DFT results

| crystal | space group | case | functional | remark | result | measured |
|---|---|---|---|---|---|---|
| monoclinic HfGe2SiO8 | #12 | - | DFT-r2SCAN | - | density 6.888 g/cm³; average distance from each atom to its closest neighbor 1.844 Å; lattice parameter along the a axis 8.778 Å; b 5.896 Å; c-axis length 4.472 Å; ∠(a, c) of the conventional cell 91.65 ° | - |
| Pd4GeSi | P-6m2 | - | DFT-PBE | - | density 9.790 g/cm³; average distance from each atom to its closest neighbor 2.572 Å; lattice parameter along the a axis 4.252 Å; c-axis length 5.703 Å; mean distance between the Pd site and its first-shell neighbors 2.795 Å | - |
| trigonal AlGaNSb | #156 | - | PET-MAD-S 1.6 (machine-learned potential) | doubtful: the cell is unstable against strain in DFT | single-crystal elastic constant C44 4.44 GPa | - |
| trigonal GaAlCu2O4 | #164 | - | DFT-PBE | - | conduction-band effective mass 0.52 m_e | - |
| tetragonal CdIn2O4 | #139 | at 4 GPa | DFT-PBE | - | average DOS within approximately ±0.2 eV of the Fermi level 0.087 states/eV per atom | - |
| orthorhombic Ga2BAs3 | #44 | -3% biaxial strain in the (010) plane, other dimensions held | HSE06@PBE | - | calculated band gap 0.96 eV | - |
| Mo | Im-3m | at 12 GPa | DFT-r2SCAN | - | average volume per atom 15.1 Å³ per atom | Mo (Im-3m) at ambient pressure: volume 15.57 Å³/atom (diffraction) |
| tetragonal GeBiGaSe4 | #119 | - | PET-MAD-S 1.6 (machine-learned potential) | - | average volume per atom 24.7 Å³ per atom | - |
| SbSI | Pnma | -1% biaxial strain in the (001) plane | PBE+D3(BJ) | - | hole effective mass (harmonic mean over directions) 0.541 m_e; energy relative to the unstrained structure 0.954 meV atom⁻¹; half-trace of the in-plane stress tensor (compression negative) -0.516 GPa | - |
| trigonal PbGe | #164 | - | DFT-PBEsol | - | calculated band gap 0.00 eV | - |
| tetragonal Co11Ti5 | #99 | +1.6% biaxial strain in the (100) plane, other dimensions held | DFT-PBEsol | - | net magnetization 0.45 Bohr magnetons per atom | - |
| WC-type niobium nitride | - | -1.5% biaxial strain in the (0001) plane | RPBE | - | average volume per atom 10.9 Å³ per atom | unstrained NbN (P-6m2): volume 10.44 Å³/atom (diffraction) |